First-principles data

zinc-blende CdTe (space group F-43m, no. 216), at 1 GPa; PET-OMAD-S (machine-learned potential); longitudinal acoustic velocity (polycrystalline average): 3.186 km s⁻¹; polycrystalline shear wave velocity: 1.470 km s⁻¹; θD from the mean sound velocity: 153.0 K; vs lab value: CdTe (cubic, F-43m) at ambient pressure: Debye temperature = 160 K; CdTe (zincblende, F-43m) at ambient pressure: longitudinal speed of sound = 3.4 km/s (300 K), transverse speed of sound = 1.7 km/s (300 K)
Ba2OTe (space group P4/nmm, no. 129); evGW@r²SCAN; calculated smallest direct gap: 3.251 eV; vs lab value: optical gap = 3.0 eV (approximate value)
NaCl-type SrO, +0.75% [001] uniaxial strain; r²SCAN; energy relative to the unstrained structure: 0.430 meV per atom; applied uniaxial stress (σ > 0 for tension): 1.188 GPa
Al3AsSb2 (space group Pmm2, no. 25); r²SCAN; harmonic average of the effective mass of holes over crystal directions: 0.303 mₑ
Rb2AuH5 (space group I4mm, no. 107); PBEsol+D3; volume: 18.5 A^3/atom
Ir2CuAl (space group Fm-3m, no. 225); r²SCAN+SOC; electronic density of states near the Fermi level (within about 0.2 eV): 0.923 states/eV per atom
MgZn2Se3 (space group P3m1, no. 156); GGA-PBEsol; C13: 37.51 GPa; C33: 104.7 GPa; C44: 17.52 GPa; Poisson's ratio (Voigt–Reuss–Hill average): 0.334; longitudinal acoustic velocity (polycrystalline average): 4.377 km s⁻¹; polycrystalline shear wave velocity: 2.187 km s⁻¹
IrPtAl2 (space group P4/mmm, no. 123); optPBE-vdW; C13: 160.4 GPa; C33: 274.8 GPa; C44: 86.40 GPa; Poisson's ratio (Voigt–Reuss–Hill average): 0.312; longitudinal acoustic velocity (polycrystalline average): 5.011 km s⁻¹; polycrystalline shear wave velocity: 2.621 km s⁻¹
AlBNAs (space group R3m, no. 160); GGA-PBEsol (remark: without LO-TO splitting); ω_max(Γ): 866 cm-1
Li4HF3 (space group Pm-3m), +0.75% shear strain between [110] and [001]; r²SCAN+D4 (remark: without LO-TO splitting); ω_max(Γ): 988 cm-1
rhombohedral double perovskite Ba2BiTaO6, +2% equibiaxial strain in (10-10), other strain components zero; HISS (remark: doubtful: the cells may differ in a second way, such as a distortion that only some of them made, so their differences needn't come from the stated change); calculated smallest direct gap: 4.187 eV; vs lab value: Ba2BiTaO6 (R-3): band gap = 3.2 eV (film, 40 nm, optical absorption)
In2AlGaN3Sb (space group Cm, no. 8); HSE; lowest q = 0 optical phonon frequency ν_opt (minus sign if imaginary): 56.17 cm-1
K2LaYO4 (space group P2/m); r²SCAN+D3(BJ); lowest q = 0 optical phonon frequency ν_opt (minus sign if imaginary): 87.21 cm-1; ⟨ε∞⟩: 3.425; mean long-wavelength refractive index: 1.851
YPt2Al (space group R-3m, no. 166); GGA-PBEsol (remark: without LO-TO splitting); ω_max(Γ): 321 cm-1
Li3PTeSe3 (space group Cm, no. 8), ε_biax = +0.75% in the (100) plane; r²SCAN (remark: without LO-TO splitting); ω_max(Γ): 422 cm-1
WGe (space group P2_13, no. 198), -4.5% axial strain along [111] at fixed cross-section; r²SCAN; lowest q = 0 optical phonon frequency ν_opt (minus sign if imaginary): 92.08 cm-1